Calculated properties

formula	space group	case	method	remark	result	experimental value
Al₃InP₄	P3m1	+3% biaxial strain in the (11-20) plane	rSCAN	-	directional harmonic mean hole mass ⟨1/mh*⟩⁻¹ 0.363 m_0	-
GaAl3Sb4	P-4m2	at 8 GPa	LDA	-	change in cell volume -10.51 %	-
TiZrBa₂O₆	P4/mmm	-	PW91	-	computed VBM–CBM gap 2.20 eV	TiZrBa2O6 (alloy, Pm-3m): band gap = 3.3 eV (diffuse reflectance)
rhombohedral FeBiO₃	-	-	HSE	-	computed direct gap Eg,dir 3.478 eV; largest local magnetic moment (spin contribution) 4.118 μ_B	ordered moment = 4.11 μB (rhombohedrally distorted perovskite, single crystal, for Fe)
Bi₂YO₄Cl	P4/mmm	+1.5% uniaxial strain along [001]	GGA-PBE	-	cell volume per atom 17.4 Å^3/atom	unstrained Bi2YO4Cl (P4/mmm): volume = 16.46 Å³/atom (diffraction)
Li2AuGa	F-43m	at 5 GPa	PET-OMAD-S (machine-learned potential)	-	cell volume per atom 13.5 Å^3/atom	Li2AuGa (F-43m) at ambient pressure: volume = 14.81 Å³/atom (diffraction)
InScY₂N₄	R3̄m	+2% biaxial strain in the (10-10) plane	GGA-PBE	-	cell volume per atom 13.9 Å^3/atom	-
Zr₂CN	R3̄m	-	WC	doubtful: it includes the strain energy of another functional's geometry	enthalpy of formation -1.49 eV per atom	-